{"compound": "UPS", "space_group": "P4/nmm, no. 129", "method": "r²SCAN", "remark": "metallic, and in good metals electrons carry most of the heat", "bulk-to-shear modulus ratio": 1.57, "compressional wave velocity [km/s]": 4.55, "S-wave velocity VS [km/s]": 2.67, "vm [km/s]": 2.96, "Debye characteristic temperature [K]": 324, "minimum lattice thermal conductivity κ_min [W m-1 K-1]": 0.75, "experiment": "Debye temperature = 267 K (single crystal, calorimetric, low-temperature heat capacity)"}
{"compound": "Sr₂Ta₂O₅N", "space_group": "P4/mmm, no. 123", "method": "r²SCAN", "remark": "metallic, and in good metals electrons carry most of the heat", "bulk-to-shear modulus ratio": 1.83, "compressional wave velocity [km/s]": 6.67, "S-wave velocity VS [km/s]": 3.75, "vm [km/s]": 4.17, "Debye characteristic temperature [K]": 527, "minimum lattice thermal conductivity κ_min [W m-1 K-1]": 1.4}
{"compound": "Ga₂BiSb", "space_group": "P4̄m2, no. 115", "method": "r2SCAN+rVV10", "bulk-to-shear modulus ratio": 1.68, "compressional wave velocity [km/s]": 3.71, "S-wave velocity VS [km/s]": 2.13, "vm [km/s]": 2.37, "Debye characteristic temperature [K]": 227, "minimum lattice thermal conductivity κ_min [W m-1 K-1]": 0.46}
{"compound": "Zr₄In₂N", "space_group": "I4₁/amd, no. 141", "method": "r²SCAN", "remark": "metallic, and in good metals electrons carry most of the heat", "bulk-to-shear modulus ratio": 2.16, "compressional wave velocity [km/s]": 5.20, "S-wave velocity VS [km/s]": 2.78, "vm [km/s]": 3.11, "Debye characteristic temperature [K]": 343, "minimum lattice thermal conductivity κ_min [W m-1 K-1]": 0.82}